Computed values

At the MACE-MPA-0 (machine-learned potential) level, SnSiGe2 (space group R-3m) (+2.25% biaxial strain in the (0001) plane) shows a volume of 26.0 A^3/atom.
According to CHGNet 0.3.0 (machine-learned potential), Na2CoNiO4 (space group P-3m1) has a volume of 10.6 A^3/atom.
According to GGA-PBE, AlNi₄Re₂₄ (space group I4̄3m) has a volume of 15.0 A^3/atom.
According to GFN1-xTB (tight binding), ordered InP₀.₈₇₅As₀.₁₂₅ (space group R3) (uniaxial strain ε = -1.2% along [0001]) has a volume of 23.7 A^3/atom.
According to GGA-PBE, NbCo₃Li₂O₈ (space group R3̄m) (uniaxial strain ε = -1% along [11̄00]) has a volume of 9.8 A^3/atom.
According to GGA-PBE, InAl3P2As2 (space group Pmm2) (-1.6% uniaxial strain along [100]) has a volume of 23.3 A^3/atom.
According to GGA-PBEsol, AuIn (space group P4/mmm) has a volume of 20.0 A^3/atom.
At the GGA-PBE level, cubic perovskite AlLaO₃ shows a volume of 11.1 A^3/atom. Experiment gives AlLaO3 (Pm-3m) a volume of 11.11 Å³/atom (diffraction).
According to r2SCAN+rVV10, ReMo₃S₈ (space group Pmm2) has a volume of 18.0 A^3/atom.
At the MEAM (force field) level, Co₃Fe₄Mn (space group Cmm2) ((001)-plane biaxial strain: +1.5%) shows a volume of 11.7 A^3/atom.
At the PET-OMat-S (machine-learned potential) level, ordered CoGe₀.₂₅Si₀.₇₅ (space group Pm) (16 GPa) shows a volume of 11.2 A^3/atom.
At the MACE-MPA-0 (machine-learned potential) level, monoclinic WO3 (space group P21/c) (-2.4% biaxial strain in the (100) plane) (remark: doubtful) shows a volume of 13.8 A^3/atom. Measurements on unstrained WO3 (P21/c) find a volume of 13.22 Å³/atom (diffraction).
According to GGA-PBEsol, ordered LiCl₀.₈Br₀.₂ (space group I4/mmm) (16 GPa) has a volume of 13.0 A^3/atom.
According to r²SCAN, Rh₂CoO₄ (space group Fd3̄m) ((001)-plane biaxial strain: -1%) has a volume of 10.9 A^3/atom.
According to r²SCAN, Nb2CSn MAX phase (space group P63/mmc) has a volume of 15.9 A^3/atom.
At the rigid-ion Morse (force field) level, Zn₂MgO₃ (space group Cmc2₁) (uniaxial strain ε = -1% along [010]) shows a volume of 11.8 A^3/atom.
At the GGA-PBEsol level, W₃TaO₈ (space group Pmmm) shows a volume of 11.1 A^3/atom.
According to PET-OMat-S (machine-learned potential), Pt₂LaKSb₂ (space group Pmm2) ((001)-plane biaxial strain: -1%) has a volume of 26.8 A^3/atom.
At the GGA-PBEsol level, ordered Cd₀.₅Zn₀.₅Ga₂O₄ (space group F4̄3m) shows a volume of 11.0 A^3/atom.
According to GGA-PBE, Ga₆NP₅ (space group C222) ((001)-plane biaxial strain: +2.4%) has a volume of 19.6 A^3/atom.
At the PET-OMat-S (machine-learned potential) level, Sn₄Ir₃Co (space group R3) shows a volume of 17.4 A^3/atom.
At the MACE-MPA-0 (machine-learned potential) level, Co5AgCu2 (space group Pm) (+1.6% biaxial strain in the (100) plane) shows a volume of 12.3 A^3/atom.
According to GGA-PBE, Al₂TaTi (space group Pmmm) has a volume of 16.5 A^3/atom.
According to PET-MAD-S 1.6 (machine-learned potential), Sn₃Se₂Te (space group I4/mmm) ((100)-plane biaxial strain: -1%) has a volume of 28.8 A^3/atom.
According to GGA-PBEsol, Ti₂La₃N₃O₄ (space group I4̄m2) (8 GPa) has a volume of 12.5 A^3/atom.
According to GGA-PBE, ordered Hf₀.₅Zr₀.₅O₂ (space group P4̄m2) (6 GPa) has a volume of 11.0 A^3/atom.
At the DFT-LDA level, ordered SrHf₀.₅Ti₀.₅O₃ (space group Amm2) ((001)-plane biaxial strain: +1.5%) shows a volume of 12.9 A^3/atom.
According to rev-vdW-DF2, GeBiSbTe₄ (space group R3m) (uniaxial strain ε = +0.8% along [11̄00]) has a volume of 31.0 A^3/atom.
According to GGA-PBE, PbSn₂Nd (space group P4/mmm) has a volume of 28.1 A^3/atom.
According to PET-OMat-S (machine-learned potential), HfCuSrO₄ (space group I4mm) (7.5 GPa) has a volume of 12.0 A^3/atom.
At the GGA-PBEsol level, ordered Hf₀.₂₅Ti₀.₇₅O₂ (space group C2/m) ((100)-plane biaxial strain: +1%) shows a volume of 11.0 A^3/atom.
According to PET-OMat-S (machine-learned potential), Zr₂VCN₂ (space group P3m1) has a volume of 11.2 A^3/atom.